Simulation summary

compound & space group & case & experiment & theory & cell volume per atom [Å^3/atom] \\
\hline
Ta$_3$Cr$_7$FeAl & P3m1 & - & - & DFT (r2SCAN) & 13.2 \\
Ti$_2$Rh & I4/mmm & -3% uniaxial strain along [001] & - & DFT-PBEsol & 14.7 \\
PtNO2F6 & Cmmm & +0.8% uniaxial strain along [010] & - & r2SCAN+D3(BJ) & 12.5 \\
Fe$_9$Mo$_3$Co$_2$ & Amm2 & - & - & EAM (force field) & 12.3 \\
RbSiO & I4/mmm & - & - & DFT-PBEsol & 25.3 \\
CdSr$_2$RhO$_5$ & Immm & -0.75% biaxial strain in the (001) plane & - & DFT-PBEsol & 13.8 \\
Sn2S3 & C2/m & - & Sn2S3 (Pnma): volume = 23.34 Å³/atom (diffraction) & DFT (r2SCAN) & 24.6 \\
4H hexagonal Ag & - & - & volume = 18.04 Å³/atom (diffraction) & DFT (LDA) & 16.1 \\
SrAuTeF & P4/nmm & - & - & PET-MAD-S 1.6+D3(BJ) (machine-learned potential) & 22.0 \\
In$_2$Al$_2$NAs$_3$ & P$\bar{4}$m2 & - & - & SevenNet-l3i5 (machine-learned potential) & 22.6 \\
NaAgBaFeV2O8 & P3m1 & +2% biaxial strain in the (0001) plane & - & DFT (r2SCAN) & 13.3 \\
MgCd2Hg2Se5 & I-4m2 & +0.8% biaxial strain in the (001) plane & - & DFT-PBEsol & 28.2 \\
In3AlP2Sb2 & P3m1 & +0.5% biaxial strain in the (10-10) plane & - & DFT-PBEsol & 28.6 \\
Zr$_2$S$_3$ & C2/m & -0.75% uniaxial strain along [100] & - & DFT-PBEsol & 19.6 \\
Mg$_2$Pb$_3$SSe$_4$ & R3m & - & - & DFT-PBEsol & 31.8 \\
FeCoSe & P$\bar{3}$m1 & - & - & DFT (LDA) & 14.3 \\